DFT results

orthorhombic Zr₂TiSiO₈ [Cmm2] | GGA-PBEsol | wavenumber of the lowest-lying optical phonon at the Brillouin zone centre (negative if imaginary) -79.23 cm-1 | mean electronic dielectric constant ε∞ 5.510 | long-wavelength index of refraction (isotropic average) 2.347
wolframite-type iron(III) niobate | r2SCAN meta-GGA (remark: not the ground state) | enthalpy of formation -2.39 eV per atom
trigonal Mo₂Se₃Te [P3m1] | HSE06@PBE | calculated lowest direct bandgap 1.539 eV; vs measured: Mo2Se3Te (alloy, P63/mmc): optical gap = 1.42 eV (1 layer, photoluminescence peak)
MnCr2O4 [I41md], +3% biaxial strain in the (100) plane, other dimensions held | GGA-PBEsol | net magnetization 0.00 μB per atom; vs measured: unstrained MnCr2O4 (spinel, Fd-3m): saturation moment per atom = 0.171 μB (net moment below Curie temperature, conical spiral structure)
MoReS₄, nanosheet, strained -3% along both in-plane axes | GGA-PBE | density of states N(E) averaged over approximately EF ± 0.2 eV 0.441 states/eV per atom | strain energy 18.61 meV/atom | mean normal membrane stress (tension positive) -3.959 N/m
LaAu2Si2 [I4/mmm], -1.5% biaxial strain in the (001) plane | r2SCAN meta-GGA | strain component in the direction normal to (001) 1.397 %
rhombohedral Cd₅SSe₂Te₂ [R3m], (0001) biaxial strain, ε = -3% | PET-OMat-S (machine-learned potential) | atomic volume 30.5 Å^3/atom
hexagonal NdRh₃Ni₃As₄ [P-6m2] | GGA-PBE | lattice parameter a 7.068 Å | unit cell dimension c 3.844 Å
trigonal Ge₂Sn₉C [P3m1] | rev-vdW-DF2 | atomic volume 32.0 Å^3/atom
tetragonal NbO₂ (niobium dioxide) [I4₁/amd], (001) biaxial strain, ε = -0.5% | r2SCAN meta-GGA | lattice parameter a 3.994 Å | unit cell dimension c 8.817 Å | mass per unit volume 5.899 g/cc | average nearest-neighbour interatomic distance 1.997 Å | minimum first-shell coordination distance d_min of O 1.997 Å | longest O–X distance (X = first-shell neighbor) 2.155 Å; vs measured: unstrained NbO2 (I41/a): density = 5.9 g/cm³ (X-ray)
monoclinic Ba₂BiTaO₆ [C2/m] | MACE-MPA-0+D3(BJ) (machine-learned potential) | Debye temperature ΘD from the average sound velocity 305.6 K
stishovite (silica) | GGA-PBE | atomic volume 8.0 Å^3/atom; vs measured: volume = 7.79 Å³/atom (diffraction)
rhombohedral GdGaO₃ (gadolinium orthogallate) [R3c] | r2SCAN meta-GGA | enthalpy of formation -2.90 eV per atom
HgZnTe2 [P3m1] | DFT-LDA (remark: without LO-TO splitting) | highest optical phonon frequency at Γ 181 cm-1
HfZr2VN4 [Pmm2], -2.4% uniaxial strain along [010] | GGA-PBE | atomic volume 11.2 Å^3/atom
rhombohedral AgAlGe₂O₆ [R-3] | PW91 | calculated lowest direct bandgap 2.063 eV
tetragonal Ga₂AlPAs₂ [I-4m2], (001) biaxial strain, ε = +2% | GGA-PBE (remark: doubtful) | static dielectric constant ε0 14.5
WO3 [Pm-3m] | GGA-PBEsol | atomic volume 13.8 Å^3/atom; vs measured: WO3 (P21/c): volume = 13.24 Å³/atom (diffraction)
B4Sb2AsP [P-42m] | GGA-PBE | bulk modulus B0 118 GPa
orthorhombic SiGe [Pmm2], (001) biaxial strain, ε = +3% | GFN1-xTB (tight binding) | atomic volume 23.8 Å^3/atom
Te2V2O9 [Fdd2] | GGA-PBE (remark: doubtful) | mh* (harmonic average over directions) 2.791 m₀
monoclinic Sn₇ZnO₈ [Cm], +1% uniaxial strain parallel to [100] | rev-vdW-DF2 | electron effective mass 0.48 m₀
tetragonal Eu₂SnTiO₆ [P4/mmm] | r2SCAN meta-GGA | largest on-site spin moment 6.498 μ_B
monoclinic HfSn₃S₅Se₃ [Pm], constrained to the TiSn₃S₅Se₃ lattice | r2SCANh (remark: doubtful: the step to a band edge, which was taken from another method's bands, may not hold here) | calculated lowest direct bandgap 0.976 eV